According to MACE-MPA-0 (machine-learned potential), GeSi3 (R-3m, rhombohedral) (remark: without LO-TO splitting) has a highest zone-center phonon of 405 cm-1. Experiment gives Si0.75Ge0.25 (diamond-type random alloy, Fd-3m) a highest zone-centre phonon of 502 cm⁻¹ (film, 300 K, Raman scattering).

At the PET-OMat-S (machine-learned potential) level, B3P2N (P3m1) shows a lowest optical phonon at the zone centre (negative if imaginary) of 133.7 cm⁻¹.

At the r2SCAN+rVV10 level, Zr2Cr3Ir (R-3m, rhombohedral) (cell parameters taken from Zr2V3Ir) shows a calculated band gap of 0.00 eV.

At the PET-OMat-S (machine-learned potential) level, Pb3HgSe4 (P4/mmm, tetragonal) shows a volume of 28.7 Å³/atom.

According to LDA, VSb2 (I4/mcm, tetragonal) (-3% equibiaxial strain in (110), other strain components zero) has a density of states within about 0.2 eV of the Fermi level of 0.749 states/eV per atom, an energy relative to the unstrained cell of 34.21 meV/atom and a mean in-plane stress, positive in tension of -10.37 GPa.

According to r²SCAN, RbO2Cl (Cmcm, orthorhombic) ((001)-plane biaxial strain: +1%) has a lowest optical phonon at the zone centre (negative if imaginary) of 24.91 cm⁻¹, a mean electronic relative permittivity of 2.431 and a long-wavelength refractive index (mean over directions) of 1.559.

At the PET-OMat-S+D3(BJ) (machine-learned potential) level, Sb3GaSe2S2Te2 (Cm, monoclinic) (remark: without LO-TO splitting) shows a highest zone-center phonon of 262 cm-1.

According to TM, 4H-Au (P63/mmc) has a calculated band gap of 0.00 eV. As measured, Au (phase not stated) has a band gap of 0 eV (a metal, no gap).

According to rev-vdW-DF2, La4AsPBr4 (C2/m) has a volume of 32.1 Å³/atom.

According to GGA-PBEsol, Sn2Mn2S3Te (Pm, monoclinic) has a magnetic moment of 0.00 μB/atom.

According to HSE, Pb2HgSeTe2 (Imm2) has a density of states within about 0.2 eV of the Fermi level of 0.200 states/eV per atom.

At the GGA-PBEsol level, Zr2NbCo2 (Immm, orthorhombic) shows a calculated band gap of 0.00 eV.

According to PET-OMAD-S (machine-learned potential), CaPdPtGe2 (I-4m2, tetragonal) has a formation energy of -0.76 eV/atom.

According to HISS+SOC, TiGeSi (Cmmm, orthorhombic) (cell parameters taken from WGeSi) has a density of states within about 0.2 eV of the Fermi level of 0.571 states/eV per atom.

At the GGA-PBEsol level, Cs2Al2P2S (C2/m, monoclinic) shows a lowest optical phonon at the zone centre (negative if imaginary) of 51.92 cm⁻¹, a mean electronic relative permittivity of 5.938, a mean lattice thermal conductivity at 300 K of 1.973 W/(m K), a mean lattice thermal conductivity at 300 K with a single isotope of each element of 1.976 W/(m K) and a long-wavelength refractive index (mean over directions) of 2.437.

At the N12 level, MgGaAlSe2STe (P1, triclinic) shows a highest zone-centre vibration of the computed cell of 414.7 cm⁻¹ and an energy of mixing from MgGaAlSe3Te and MgGaAlS3Te in the P1 structure of 2.454 meV/atom.

At the vdW-DF3-opt2 level, NbAs (I41md) (+2% biaxial strain in the (110) plane) (remark: without LO-TO splitting) shows a highest zone-center phonon of 266 cm-1. Experiment gives unstrained NbAs (body-centred tetragonal, non-centrosymmetric (C4v), I41md) a highest zone-centre phonon of 275 cm⁻¹ (single crystal, 300 K, Raman spectroscopy).

At the HSE level, LiAu2ZnAl (P3m1) shows a density of states within about 0.2 eV of the Fermi level of 0.264 states/eV per atom.

At the GGA-PBEsol level, LaAgAlIn (F-43m, cubic) shows a volume of 22.5 Å³/atom.

At the GGA-PBEsol level, CdZn5SSe5 (Pm, monoclinic) (cell parameters taken from MgZn5SSe5) (remark: without LO-TO splitting) shows a highest zone-center phonon of 306 cm-1.

According to LDA, Ta5NbN6 (P-62m) (remark: doubtful: it includes the strain energy of another functional's geometry) has an energy of mixing from NbN and TaN in the P63/mmc structure of -2.877 meV/atom.

According to rSCAN, CdZn3Te3Se (Pmm2, orthorhombic) has a calculated band gap of 1.14 eV.

At the GGA-PBEsol level, SbInSe3 (R3c) shows an elastic Debye temperature of 124.9 K.

At the SCAN+rVV10 level, MgY2ScO (P4/mmm, tetragonal) shows a formation energy of -1.36 eV/atom.